Calculated properties

Task: estimate the PBE+D3(BJ) result for WMo$_{3}$S$_{4}$Se$_{4}$ (P3m1) (-2% biaxial strain in the (0001) plane).
Answer: calculated E$_{g}$ (direct) 1.306 eV

Q: What does HSE06 give for a 2D sheet of HfSeTe?
A: The calculated E$_{g}$ (direct) is 1.207 eV.

Q: What does HSE06 give for Zn$_{2}$PCl (P3m1) (+0.75% biaxial strain in the (0001) plane)?
A: The calculated E$_{g}$ (direct) is 0.460 eV.

In the lab, unstrained MgO (Fm-3m) shows a band gap of 7.8 eV.
Q: What does GW (G0W0 from PBEsol) give for MgO (P4$_{2}$/mnm) (+2% uniaxial strain along [001], other dimensions held)?
A: The calculated E$_{g}$ (direct) is 5.520 eV.

Measurements on BaTiO3 (Pm-3m) find a band gap of 3.41 eV (thermal gap from high-temperature equilibrium conductivity (above 600 C), conductivity minimum vs PO2).
Task: estimate the HSE06 result for cubic BaTiO$_{3}$ (Pm-3m).
Answer: calculated E$_{g}$ (direct) 3.138 eV

Task: estimate the PBE0@PBE result for SnMgS$_{2}$ (P-6m2).
Answer: calculated E$_{g}$ (direct) 1.889 eV

Task: estimate the vdW-DF-C09 result for Al$_{8}$As$_{7}$Sb (Pm) (+2% biaxial strain in the (001) plane, other dimensions held).
Answer: calculated E$_{g}$ (direct) 1.212 eV

Q: What does PBE give for YScIn$_{2}$N$_{4}$ (Pmm2) (+0.8% uniaxial strain along [100])?
A: The calculated E$_{g}$ (direct) is 1.348 eV.

Task: estimate the rVV10 result for SnPtS$_{4}$ (P-3m1) (+2.25% biaxial strain in the (0001) plane, other dimensions held).
Answer: calculated E$_{g}$ (direct) 1.184 eV

Experiment gives CdZn3O4 (alloy, P63mc) a band gap of 2.46 eV (film, near-band-edge luminescence).
Task: estimate the PBEsol+D3 result for CdZn3O4 (Cm) (+3.6% biaxial strain in the (001) plane).
Answer: calculated E$_{g}$ (direct) 0.317 eV

Task: estimate the PBE result for Al$_{3}$Ta$_{3}$N$_{8}$ (P-6) (at 15 GPa).
Answer: calculated E$_{g}$ (direct) 1.495 eV

Task: estimate the HSE06 result for RbPb$_{2}$I$_{5}$ (I4/mcm) (+2.25% biaxial strain in the (110) plane).
Answer: calculated E$_{g}$ (direct) 2.713 eV

Q: What does PBE give for BaSrZr$_{2}$O$_{6}$ (Fm-3m) (-0.8% biaxial strain in the (111) plane)?
A: The calculated E$_{g}$ (direct) is 3.202 eV.

Task: estimate the PBE result for a 2D sheet of ScInSe$_{2}$Te.
Answer: calculated E$_{g}$ (direct) 0.936 eV

When BaS3 (P-421m) is measured, the optical gap is 2.6 eV (give or take 0.1, at room temperature, from a Tauc plot of transmittance, on a polycrystalline film).
Task: estimate the PBE result for BaS3 (P-421m).
Answer: calculated E$_{g}$ (direct) 1.417 eV

Task: estimate the optB88-vdW result for GeSb$_{2}$SeTe$_{3}$ (R3m) (-1.5% biaxial strain in the (0001) plane, other dimensions held).
Answer: calculated E$_{g}$ (direct) 0.194 eV

Task: estimate the HSE06@PBE result for CdZn$_{2}$HgSe$_{2}$Te$_{2}$ (Cmm2) (+2.25% shear strain between [010] and [100]).
Answer: calculated E$_{g}$ (direct) 0.905 eV

Task: estimate the HSE06 result for TiSn3S8 (R-3m) (+2.25% biaxial strain in the (0001) plane).
Answer: calculated E$_{g}$ (direct) 1.327 eV

Q: What does PBEsol give for Ga$_{2}$AlAs$_{3}$ (P3m1) (-1.5% biaxial strain in the (0001) plane)?
A: The calculated E$_{g}$ (direct) is 0.809 eV.

Task: estimate the PW91 result for Hg2ZnSe3 (C2).
Answer: calculated E$_{g}$ (direct) 0.826 eV

Q: What does HSE06 give for cubic Cs$_{3}$AlF$_{6}$ (Fm-3m) (-1% uniaxial strain along [111])?
A: The calculated E$_{g}$ (direct) is 8.741 eV.

Q: What does HSE06@PBE give for SrZrO$_{3}$ (P4/mbm)?
A: The calculated E$_{g}$ (direct) is 5.379 eV.

When unstrained AlSb (F-43m) is measured, the smallest direct gap is 2.3 eV.
Q: What does HSE06@PBE give for AlSb (-1% uniaxial strain along [111])?
A: The calculated E$_{g}$ (direct) is 1.915 eV.

Task: estimate the SCAN result for HfTiO4 (Pmmm) (+6.75% shear strain between [001] and [100]).
Answer: calculated E$_{g}$ (direct) 2.240 eV

Measurements on WO3 (P21/c) find a smallest direct gap of 3.5 eV (direct optical gap, photoelectrochemical).
Task: estimate the HSE06@PBE result for WO3 (Pm-3m).
Answer: calculated E$_{g}$ (direct) 3.176 eV

When GeO2 (rutile, P42/mnm) at ambient pressure is measured, the band gap is 4.68 eV (10 K, optical absorption).
Q: What does PBE give for GeO2 (Pa-3) (at 3 GPa)?
A: The calculated E$_{g}$ (direct) is 1.318 eV.

Task: estimate the HSE06 result for LaYAl2O6 (P4/mmm).
Answer: calculated E$_{g}$ (direct) 4.709 eV

Q: What does PBEsol+D3(BJ) give for Cd$_{2}$Zn$_{2}$S$_{3}$Se (P3m1) (+1.5% biaxial strain in the (0001) plane)?
A: The calculated E$_{g}$ (direct) is 0.726 eV.

Task: estimate the PBE0 result for HfTi$_{3}$S$_{8}$ (P-4m2) (on the lattice of HfZr3S8).
Answer: calculated E$_{g}$ (direct) 1.627 eV

Task: estimate the HSE06@PBE result for SnSiO$_{4}$ (P-42$_{1}$m) (+1.5% biaxial strain in the (001) plane, other dimensions held).
Answer: calculated E$_{g}$ (direct) 3.339 eV

Task: estimate the HSE06@PBE result for Zr3Si3N8 (P-6).
Answer: calculated E$_{g}$ (direct) 3.344 eV

Task: estimate the LDA result for Ca$_{2}$BiCl (P3m1).
Answer: calculated E$_{g}$ (direct) 0.882 eV